At the DFT-PBEsol level, Au2 P1 Sr1 (No. 119) (remark: without LO-TO splitting) shows a maximum zone-center phonon frequency (no LO-TO splitting) of 327 cm-1.
At the DFT-r2SCAN level, CoPd8 (I4/mmm) (remark: without LO-TO splitting) shows a maximum zone-center phonon frequency (no LO-TO splitting) of 210 cm-1.
In the lab, unstrained ZnMoO4 (P2/c) shows a highest zone-centre phonon of 878 cm⁻¹ (powder, FT-Raman). According to DFT-r2SCAN, ZnMoO4 (zinc molybdate) (No. 14) ((001) in-plane biaxial strain of -0.5%) (remark: without LO-TO splitting) has a maximum zone-center phonon frequency (no LO-TO splitting) of 1010 cm-1.
According to PET-MAD-S 1.6 (machine-learned potential), Pb2 S2 Sn1 Te1 (No. 156) (remark: without LO-TO splitting) has a maximum zone-center phonon frequency (no LO-TO splitting) of 216 cm-1.
At the DFT-PBEsol level, ordered Mg0.5Cd0.5Se (No. 8) (1 GPa) (remark: without LO-TO splitting) shows a maximum zone-center phonon frequency (no LO-TO splitting) of 296 cm-1.
According to SevenNet-0 (machine-learned potential), F1 Pd1 S2 (No. 20) (remark: without LO-TO splitting) has a maximum zone-center phonon frequency (no LO-TO splitting) of 442 cm-1.
At the DFT-HSE06 level, TaNi (P4/nmm) (remark: without LO-TO splitting) shows a maximum zone-center phonon frequency (no LO-TO splitting) of 233 cm-1.
At the DFT-r2SCAN level, MoIr5 (Cmmm) (at 12 GPa) (remark: without LO-TO splitting) shows a maximum zone-center phonon frequency (no LO-TO splitting) of 244 cm-1.
According to DFT-PBEsol, Cu2 Hg1 Se2 Te2 Zr1 (No. 42) ((100) in-plane biaxial strain of -1%) (remark: without LO-TO splitting) has a maximum zone-center phonon frequency (no LO-TO splitting) of 263 cm-1.
At the rVV10 level, Bi3 Ga1 Se1 Te5 (No. 6) (remark: without LO-TO splitting) shows a maximum zone-center phonon frequency (no LO-TO splitting) of 167 cm-1.
According to DFT-HSE06, Cs2PbCl2At2 (I4/mmm) (remark: without LO-TO splitting) has a maximum zone-center phonon frequency (no LO-TO splitting) of 100 cm-1.
At the DFT-PBEsol level, SrAl2O4 (strontium aluminate) (No. 62) (remark: without LO-TO splitting) shows a maximum zone-center phonon frequency (no LO-TO splitting) of 749 cm-1.
At the MACE-MPA-0 (machine-learned potential) level, Yb2O2Se (ytterbium oxyselenide) (No. 164) (remark: doubtful: it relaxed to a cell whose proportions differ from the given one's by over 8%; without LO-TO splitting) shows a maximum zone-center phonon frequency (no LO-TO splitting) of 393 cm-1.
According to DFT-r2SCAN, Ni1 Sn1 Zr2 (No. 11) (remark: without LO-TO splitting) has a maximum zone-center phonon frequency (no LO-TO splitting) of 219 cm-1.
At the DFT-PBEsol level, Al2 S2 Se1 (No. 44) (remark: without LO-TO splitting) shows a maximum zone-center phonon frequency (no LO-TO splitting) of 436 cm-1.
Measurements on Zn2TiO4 (alloy, Fd-3m) find a highest zone-centre phonon of 721 cm⁻¹ (295 K, polarized Raman). According to DFT-PBEsol, Zn2TiO4 (zinc orthotitanate) (No. 164) (remark: without LO-TO splitting) has a maximum zone-center phonon frequency (no LO-TO splitting) of 743 cm-1.
At the DFT-r2SCAN level, Mn3N (P-6m2) (remark: without LO-TO splitting) shows a maximum zone-center phonon frequency (no LO-TO splitting) of 591 cm-1.
At the MACE-MPA-0+D3(BJ) (machine-learned potential) level, Cd2 Ge1 P4 Sn1 (No. 82) (remark: without LO-TO splitting) shows a maximum zone-center phonon frequency (no LO-TO splitting) of 343 cm-1.
According to PET-OMat-S (machine-learned potential), Al2 Cu1 W1 (No. 123) (remark: without LO-TO splitting) has a maximum zone-center phonon frequency (no LO-TO splitting) of 296 cm-1.
According to DFT-r2SCAN, Ag1 Bi1 Se3 Sr1 (No. 63) (remark: without LO-TO splitting) has a maximum zone-center phonon frequency (no LO-TO splitting) of 166 cm-1.
At the MACE-MPA-0 (machine-learned potential) level, ZrNiSi (P4/nmm) (remark: without LO-TO splitting) shows a maximum zone-center phonon frequency (no LO-TO splitting) of 348 cm-1.
According to DFT-PBEsol, Al4 As4 Ga1 P1 (No. 160) (remark: without LO-TO splitting) has a maximum zone-center phonon frequency (no LO-TO splitting) of 404 cm-1.
At the HISS level, BaMgAg (P4/nmm) (remark: without LO-TO splitting) shows a maximum zone-center phonon frequency (no LO-TO splitting) of 189 cm-1.
At the DFT-r2SCAN level, SrPdF6 (Fm-3m) (remark: without LO-TO splitting) shows a maximum zone-center phonon frequency (no LO-TO splitting) of 620 cm-1.
At the DFT-r2SCAN level, Ba1 Ge3 Si1 Sr3 (No. 25) (remark: without LO-TO splitting) shows a maximum zone-center phonon frequency (no LO-TO splitting) of 268 cm-1.
At the DFT (LDA) level, GeSe2 (I41/amd) (remark: without LO-TO splitting) shows a maximum zone-center phonon frequency (no LO-TO splitting) of 159 cm-1.
At the PET-OMAD-S (machine-learned potential) level, MoP2 (C2/m) (remark: without LO-TO splitting) shows a maximum zone-center phonon frequency (no LO-TO splitting) of 455 cm-1.
At the DFT-r2SCAN level, P1 Rh1 Se1 (No. 198) (remark: without LO-TO splitting) shows a maximum zone-center phonon frequency (no LO-TO splitting) of 395 cm-1.
According to HISS, CsLiGeF6 (P312) (+1.5% biaxial strain in the (0001) plane) (remark: without LO-TO splitting) has a maximum zone-center phonon frequency (no LO-TO splitting) of 636 cm-1.
According to DFT-r2SCAN, Au2 Ge1 S4 Zn1 (No. 121) (remark: without LO-TO splitting) has a maximum zone-center phonon frequency (no LO-TO splitting) of 356 cm-1.
According to PET-OMAD-S (machine-learned potential), Ba2Rh2Si3Ge3 (C2) (-2.25% uniaxial strain along [001], other dimensions held) (remark: without LO-TO splitting) has a maximum zone-center phonon frequency (no LO-TO splitting) of 356 cm-1.
Experimentally, unstrained MoSi2 (I4/mmm) has a highest zone-centre phonon of 440 cm⁻¹ (Raman scattering). According to PET-OMat-S+D3(BJ) (machine-learned potential), β-molybdenum disilicide (No. 180) (+2.4% biaxial strain parallel to (10-10), zero out-of-plane strain) (remark: without LO-TO splitting) has a maximum zone-center phonon frequency (no LO-TO splitting) of 396 cm-1.